Computed values

According to PBEsol+D3, rhombohedral AlBiO3 in R3c (-1% (11-20) biaxial strain) has a calculated band gap of 2.82 eV.
According to HSE12s, AlCo3Ti2 in P4/mmm (remark: doubtful) has a density of states within about 0.2 eV of the Fermi level of 0.378 states/eV per atom, a spin polarisation near the Fermi level of 35.72 % and a largest spin moment on one atom of 1.777 μB.
At the r2SCAN+rVV10 level, BiFeO4 in I4_1/a (at 6 GPa) shows a volume of 11.5 Å³ per atom.
At the DFT-LDA level, P in R-3m (at 2 GPa) shows a calculated band gap of 0.26 eV. When P (orthorhombic layered black phosphorus, Cmce) at ambient pressure is measured, the band gap is 0.3 eV (electrical measurements).
At the DD-RSH-CAM level, I4In2Sn in C2/m shows a calculated smallest direct gap of 2.402 eV.
At the HSE06 hybrid DFT level, AsP3S8Sc4Se8 in C2 (remark: doubtful: it includes the strain energy of another functional's geometry) shows a formation energy of -0.84 eV per atom.
At the r2SCAN meta-GGA level, Mn2O3 in R-3c (remark: doubtful: this method may have relaxed the cell to another structure than the given one) shows a volume of 10.0 Å³ per atom. In experiments on Mn2O3 (Ia-3), the volume is 10.48 Å³/atom (diffraction).
According to r2SCAN+D3(BJ), C2H9N4O4P in Cc (at 3 GPa) (remark: doubtful) has a hole mass (harmonic mean over directions) of 4.163 m_e.
At the r2SCAN meta-GGA level, CuHf2InO6 in R3 (remark: doubtful) shows a hole mass (harmonic mean over directions) of 4.714 m_e.
At the DFT (PBEsol) level, Se4W3 in P6_3/m (using the Nb3Se4 cell parameters) shows an elastic constant C44 of 49.57 GPa, a Poisson's ratio (Hill average) of 0.284, a longitudinal speed of sound in a polycrystal of 3.020 km/s, a transverse speed of sound in a polycrystal of 1.659 km/s and an elastic Debye temperature of 199.0 K.
At the SCAN level, Ge2HfNiPd2 in P-4m2 (using the TiPd2NiGe2 cell parameters) shows a density of states within about 0.2 eV of the Fermi level of 0.627 states/eV per atom.
At the N12 level, Sr2Pt4AgAs3 in P-4m2 shows a formation energy of -0.59 eV per atom.
According to r2SCAN meta-GGA, AuBGeS4 in I-4 has a formation energy of -0.29 eV per atom.
According to WC, rhombohedral BiFeO3 in R3c (-1% biaxial strain in the (11-20) plane) has a largest spin moment on one atom of 3.586 μB. Experimentally, unstrained BiFeO3 (perovskite, R3c) has an ordered moment of 3.7 μB (for Fe, neutron diffraction).
According to HSE06 hybrid DFT, orthorhombic perovskite KNbO3 (at 5 GPa) has a mean electron effective mass of 0.47 electron masses.
At the r2SCAN meta-GGA level, FeCoPd4Mn10 in C2/m (remark: doubtful: it relaxed to a cell whose proportions differ from the given one's by over 8%) shows a formation energy of -0.08 eV per atom.
According to AK13, MnO6RaTe in P312 (at 2 GPa) (remark: doubtful) has a mean electron effective mass of 1.35 electron masses.
At the SevenNet-0 (machine-learned potential) level, AsGaNi5 in P4/mmm shows an elastic constant C44 of 73.96 GPa, a Poisson's ratio (Hill average) of 0.380, a longitudinal speed of sound in a polycrystal of 5.487 km/s, a transverse speed of sound in a polycrystal of 2.411 km/s and an elastic Debye temperature of 351.2 K.
At the LDA (VWN) level, As2LaMg2 in P-3m1 (+4.5% (0001) biaxial strain) shows a density of states within about 0.2 eV of the Fermi level of 0.478 states/eV per atom.
At the r2SCAN meta-GGA level, MgTiRh4Zn2 in P4/mmm (+2.4% shear strain between [100] and [001]) shows a density of states within about 0.2 eV of the Fermi level of 0.355 states/eV per atom, an energy relative to the unstrained cell of 2.484 meV/atom and a shear stress of 2.374 GPa.
At the r2SCAN meta-GGA level, CoHfSi2Ti in I-4m2 shows a density of states within about 0.2 eV of the Fermi level of 0.660 states/eV per atom, a spin polarisation near the Fermi level of 31.95 % and a largest spin moment on one atom of 1.354 μB.
According to HSE06 hybrid DFT, CsLi2Na2Rb3Te4 in Fmm2 (remark: doubtful) has a hole mass (harmonic mean over directions) of 0.909 m_e.
According to r2SCAN meta-GGA, Co5Pd3 in Pmm2 has a density of states within about 0.2 eV of the Fermi level of 0.605 states/eV per atom, a spin polarisation near the Fermi level of -58.16 % and a largest spin moment on one atom of 2.075 μB.
According to HSE06 hybrid DFT, Ni4O8Sr in R-3m (remark: doubtful: it includes the strain energy of another functional's geometry) has a formation energy of -1.27 eV per atom.